According to PET-MAD-S 1.6 (machine-learned potential), Al5 Ge1 Sn2 [P3m1] has a bulk modulus B_0 of 56 GPa. According to PET-OMat-S (machine-learned potential), Se4 Sn5 Te1 [C2/m] has a bulk modulus B_0 of 43 GPa. According to PET-OMat-S (machine-learned potential), Ge1 Ni2 Zn1 [Fm3̄m] has a bulk modulus B_0 of 146 GPa. At the EAM (force field) level, Co2Pd2Fe [R3m] shows a bulk modulus B_0 of 173 GPa. At the r2SCAN+rVV10 level, Hf1 S4 Ti1 [P3̄m1] shows a bulk modulus B_0 of 40 GPa. According to SevenNet-0 (machine-learned potential), C1 O4 Si1 [F4̄3m] has a bulk modulus B_0 of 195 GPa. According to PBE+D3(BJ), In4 S1 Se1 Te2 [P3m1] has a bulk modulus B_0 of 27 GPa. At the DFT-PBEsol level, barium orthotitanate [I4/mmm] shows a bulk modulus B_0 of 115 GPa. At the PET-MAD-S 1.6 (machine-learned potential) level, Ge1 Pb3 Sn2 [P3m1] shows a bulk modulus B_0 of 39 GPa. At the MACE-MPA-0 (machine-learned potential) level, C1 Ge1 Hf2 [Imm2] shows a bulk modulus B_0 of 89 GPa. At the PW91 level, bismuth oxyselenide [I4/mmm] shows a bulk modulus B_0 of 74 GPa. At the MACE-MPA-0 (machine-learned potential) level, Ba2NbZrO6 [P4/mmm] shows a bulk modulus B_0 of 151 GPa. At the PET-OMat-S (machine-learned potential) level, Ni3 Pd2 Ru1 Si3 [Amm2] shows a bulk modulus B_0 of 197 GPa. At the DFT-PBEsol level, CuAu-ordered InGaP₂ shows a bulk modulus B_0 of 74 GPa. At the PET-OMat-S (machine-learned potential) level, Si5 Sn1 [Imm2] (at the lattice parameters of GeSi₅) shows a bulk modulus B_0 of 103 GPa. At the SevenNet-0 (machine-learned potential) level, zinc-blende gallium phosphide shows a bulk modulus B_0 of 71 GPa. In the lab, GaP (F-43m) shows a bulk modulus of 88 GPa (293 K). According to SevenNet-l3i5 (machine-learned potential), L12 MnZn3 [Pm-3m] (remark: not the ground state) has a bulk modulus B_0 of 101 GPa. At the GFN1-xTB (tight binding) level, Ga5AlPAs5 [P3m1] shows a bulk modulus B_0 of 53 GPa. According to PET-OMat-S+D3(BJ) (machine-learned potential), MgZn2S2Se [P3m1] has a bulk modulus B_0 of 65 GPa. According to MACE-MPA-0 (machine-learned potential), Mo1 O5 Re1 [Cc] has a bulk modulus B_0 of 120 GPa. At the DFT-PBE level, fluorite cadmium fluoride [Fm3̄m] shows a bulk modulus B_0 of 94 GPa. Measurements on CdF2 (Fm-3m) find a bulk modulus of 105.4 GPa (adiabatic). At the r2SCAN+D3(BJ) level, ilmenite magnesium metastannate shows a bulk modulus B_0 of 164 GPa. According to r2SCAN+rVV10, C40 tantalum disilicide has a bulk modulus B_0 of 199 GPa. Measurements on it find a bulk modulus of 192.5 GPa (295 K, resonant ultrasound spectroscopy). At the DFT (r2SCAN) level, Rh2 Sb1 [Fm3̄m] shows a bulk modulus B_0 of 177 GPa.